Computed values

Task: estimate the PBEsol result for InAlP2 [P-4m2].
Answer: formation energy -0.38 eV atom⁻¹

Q: What does PBEsol give for tetragonal La2Na2O10Ti3 [I4/mmm, tetragonal]?
A: The volume is 12.3 Å^3/atom.
Experimentally, it has a volume of 12.36 Å³/atom (diffraction).